DFT results

- SrYPtGa (space group Amm2): HSE06 min. optical phonon freq. at Γ (imag. as negative) 80.63 1/cm
- trigonal YGa4BN6 (space group P3m1): SevenNet-l3i5 (machine-learned potential) atomic volume 12 A^3/atom
- trigonal Rh3NiGa2 (space group P-3m1): PBEsol elastic stiffness coefficient c33 362.3 GPa, elastic stiffness coefficient c44 67.71 GPa, largest single-site spin moment (m_max) 0.469 μB, Poisson's ratio (Voigt–Reuss–Hill average) 0.353, v_L (polycrystal) 5.415 km/s, aggregate shear-wave velocity V_S 2.578 km/s
- trigonal Sn2As2Te5 (space group P-3m1): rVV10 bulk modulus 40 GPa
- tetragonal Ca2FeO2F2 (space group I4/mmm): HSE06 E_f -3.0 eV atom⁻¹
- tetragonal ZrPdNiSi2 (space group I-4m2): PBEsol E_f -0.9 eV atom⁻¹
- ZnVF6 (space group R-3m): AM05+SOC calculated electronic band gap 0.0 eV
- La2CoSn (space group R3m): HSE06 ⟨v_F⟩ 2.343 10⁵ m/s
- tetragonal Nb3Al2 (space group P4/mbm): PBEsol E_f -0.3 eV atom⁻¹
- hexagonal Fe3PbGe2 (space group P-6m2), on the lattice of Fe3Sn2Pb: BEEF-vdW calculated electronic band gap 0.0 eV
- rhombohedral HfSn2S6 (space group R-3): optB86b-vdW calculated electronic band gap 0.5 eV
- cubic zinc monoxide (ZnO) (space group F-43m), +4.5% uniaxial strain along [001], other dimensions held: PET-OMat-S (machine-learned potential) ΔE vs. the undeformed cell 12.18 meV/atom, σ (uniaxial, tension positive) 6.864 GPa
- layered lithium niobite, -1% biaxial strain in the (10-10) plane: HSE06 atomic volume 9 A^3/atom; vs lab value: unstrained LiNbO2 (P63/mmc): volume = 9.66 Å³/atom (diffraction)
- monoclinic Cs2TlInO4 (space group P2/m): r2SCAN CBM effective mass 0.32 m_e
- tetragonal BaAgSn3 (space group I4mm): r²SCAN+rVV10 E_f -0.5 eV atom⁻¹
- monoclinic Ag2Al2S3O (space group Pc): PBEsol hole effective mass m_h* harmonically averaged over directions 1.223 m_e, polycrystalline shear modulus in the Voigt-Reuss-Hill approximation 19.40 GPa, VRH-averaged elastic modulus E 52.45 GPa, maximum zone-centre vibrational frequency of the computational cell 817.1 1/cm, enthalpy of mixing ΔH_mix from the Pna21 end members AgAlO2 and AgAlS2 16.17 meV/atom, Poisson's ratio (Voigt–Reuss–Hill average) 0.352
- rhombohedral Cd4SSe3 (space group R3m), +2% biaxial strain in the (0001) plane, other dimensions held: Stillinger-Weber (force field) ΔE vs. the undeformed cell 8.868 meV/atom, ⟨σ_∥⟩ (tension positive) 2.543 GPa
- triclinic Ba4As5P7 (space group P1): PET-MAD-S 1.6 (machine-learned potential) polycrystalline shear modulus in the Voigt-Reuss-Hill approximation 18.57 GPa, VRH-averaged elastic modulus E 47.57 GPa, maximum zone-centre vibrational frequency of the computational cell 435.1 1/cm, enthalpy of mixing ΔH_mix from the P21/c end members BaP3 and BaAs3 19.22 meV/atom, Poisson's ratio (Voigt–Reuss–Hill average) 0.281, v_L (polycrystal) 3.720 km/s
- Nb4ZnGeC2 (space group P-6m2): r2SCAN electron-phonon resistivity at 300 K 84 μΩ-cm
- hexagonal BaIr3B2 (space group P6/mmm): HSE06 (remark: without LO-TO splitting) highest phonon wavenumber at q = 0 (without LO–TO splitting) 647 1/cm
- Ru3AgNi2 (space group P3m1): PBEsol min. optical phonon freq. at Γ (imag. as negative) 56.62 1/cm
- trigonal SnPtS2Se2 (space group P-3m1), +2% biaxial strain in the (0001) plane: rVV10 atomic volume 23 A^3/atom
- tetragonal LiCuC2 (space group P4/mmm): r²SCAN+SOC E_f 0.2 eV atom⁻¹
- monoclinic InAl3O6 (space group Cm): r2SCAN atomic volume 11 A^3/atom
- trigonal Ti2Si3C5 (space group P3m1): r2SCAN E_f -0.3 eV atom⁻¹
- hexagonal magnesium nitride chloride (Mg2NCl) (space group P6_3/mmc): GW (G₀W₀@PBE) calculated electronic band gap 3.8 eV
- trigonal silver thioaluminate (AgAlS2) (space group P3m1), +1.5% biaxial strain in the (0001) plane: WC calculated min. direct gap 1.903 eV; vs lab value: unstrained AgAlS2 (chalcopyrite, I-42d): band gap = 3.13 eV
- L21 VCo2Al: PBEsol average DOS within approximately ±0.4 eV of the Fermi level 0.713 states/eV per atom, spin polarisation in the vicinity of the Fermi level 49.89 %, maximum zone-centre vibrational frequency of the computational cell 376.8 1/cm, largest single-site spin moment (m_max) 0.900 μB; vs lab value: ordered moment = 0.92 μB (for Co)
- tetragonal NbRhCu (space group I4mm): PBEsol (remark: doubtful: the cell is unstable against strain in DFT) elastic stiffness coefficient c11 186.3 GPa, elastic stiffness coefficient c12 258.9 GPa, elastic stiffness coefficient c13 161.6 GPa, elastic stiffness coefficient c33 358.7 GPa, elastic stiffness coefficient c44 79.25 GPa
- Ru3Rh2Pt (space group P3m1): MS2 E_f 0.0 eV atom⁻¹
- RhCuTe4 (space group P2/m), +1.6% uniaxial strain along [100]: SevenNet-l3i5 (machine-learned potential) min. optical phonon freq. at Γ (imag. as negative) 34.07 1/cm
- tetragonal MgZnO2 (space group P4/nmm), at 4.5 GPa: optB88-vdW calculated min. direct gap 3.099 eV; vs lab value: MgZnO2 (alloy, P63mc): band gap = 4.5 eV (film)